DFT results

Crystal; Symmetry; Case; Method; Remark; Result; measured
red bronze KMo3O9; C2/m; -; DFT (PBE); -; "lattice constant a 15.520 Å; cell length b 7.690 Å; c-axis lattice parameter 6.473 Å; beta 92.68 °"; -
skutterudite RhAs3; -; -; PET-MAD, Reuss's bound at 300 K, on a structure that the potential relaxed and DFT didn't; -; compression modulus 116 GPa; bulk modulus = 130 GPa (skutterudite)
Li3Al2; R-3m; -; HSE06+D3; -; formation energy per atom -0.24 eV/atom; -
gamma-CuTi-type ZrAg; -; -; LAK; -; formation energy per atom -0.03 eV/atom; -
C14 Laves phase NbFe2; P63/mmc; -; r2SCAN+D3; -; magnetic moment per atom 1.46 μ_B/atom; -
body-centered cubic Ta; -; -; DFT (PBE); -; "isotropic shear modulus 64.9 GPa; Young's modulus (isotropic average) 175 GPa; ν_iso 0.351; single-crystal elastic constant C11 265 GPa; single-crystal elastic constant C12 162 GPa; single-crystal elastic constant C13 162 GPa"; shear modulus = 69.2 GPa (bcc, polycrystal, 298 K), Young's modulus = 186 GPa (body-centered cubic, 298 K), Poisson's ratio = 0.342 (bcc), C11 = 260.23 GPa (cubic, single crystal, 298 K), C12 = 156 GPa (single crystal, 298 K)
gamma-CuBr; -; -; RPBE; -; lattice constant a 5.841 Å; a = 5.691 Å (zincblende)
Zr2InC MAX phase; -; -; vdW-DF2; -; "isotropic shear modulus 71.1 GPa; Young's modulus (isotropic average) 173 GPa; ν_iso 0.220; single-crystal elastic constant C11 218 GPa; single-crystal elastic constant C12 54.8 GPa; single-crystal elastic constant C13 49.7 GPa"; -
HgSb4S8; C2/c; on the r2SCAN+rVV10 structure; r2SCAN+rVV10 with independent particles and HSE06's gap; -; ε_inf 10.3; electronic permittivity = 7 (livingstonite, 295 K)
sphalerite-type CdSe; -; -; revPBE+D3; -; theoretical band gap 0.73 eV; band gap = 1.7 eV (sphalerite, 300 K, direct)
spinel CdFe2O4; Fd-3m; -; r2SCAN meta-GGA; -; formation energy per atom -1.52 eV/atom; formation enthalpy = -1065 kJ/mol (298 K)
alpha-V2O5; Pmmn; -; MS2; -; formation energy per atom -2.33 eV/atom; formation enthalpy = -370.6 kcal/mol, or -2.296 eV/atom (298.15 K)
rock-salt VO; Fm-3m; -; r2SCAN+D4; -; volume 9.6 Å³ per atom; volume = 8.57 Å³/atom (diffraction)
stibnite Sb2S3; Pnma; on the r2SCAN+rVV10 structure; G0W0@r2SCAN, plus r2SCAN's shift by spin-orbit coupling; -; theoretical minimum direct band gap 1.93 eV; smallest direct gap = 1.72 eV (single crystal, optical absorption)
Nb2SnC MAX phase; P63/mmc; -; DFT (PBEsol); -; compression modulus 178 GPa; bulk modulus = 180 GPa (MAX phase)
Ca2InNbO6; P21/c; -; revPBE; of the electrons alone, at long wavelengths; "n 2.19; n_max − n_min 0.0296"; -
BaFeSi4O10; P4/ncc; -; r2SCAN0; -; "lattice constant a 7.514 Å; c-axis lattice parameter 16.116 Å"; a = 7.495, c = 16.05 Å (gillespite, X-ray diffraction)
barite-type KClO4; -; -; DFT-LDA; -; formation energy per atom -1.01 eV/atom; formation enthalpy = -432.75 kJ/mol (298 K)
CuCrO2; R-3m; -; MS2; -; volume 10.8 Å³ per atom; volume = 10.91 Å³/atom (diffraction)
K3Ta2AsS11; Cc; -; rVV10; -; "lattice constant a 14.481 Å; cell length b 12.433 Å; c-axis lattice parameter 9.507 Å; beta 100.62 °"; -
L21 Ni2HfAl; -; -; vdW-DF3-opt2; -; magnetic moment per atom 0.00 μ_B/atom; -
cubic Mg2Sn; -; on the r2SCAN structure; HSE06 hybrid DFT; on the structure from r²SCAN, of the electrons alone, at long wavelengths; "n 3.96; n_max − n_min 0.000"; refractive index = 3.94
Ni3B; Pnma; -; r2SCAN meta-GGA; -; volume 9.1 Å³ per atom; volume = 9.48 Å³/atom (293 K, diffraction)
monazite-type LaVO4; -; -; PBE0; -; "lattice constant a 6.710 Å; cell length b 7.284 Å; c-axis lattice parameter 8.391 Å; beta 125.58 °"; b = 7.281, c = 6.722 Å (monoclinic (monazite type), powder, P21/n setting, XRD reference data, on the paper's own axes)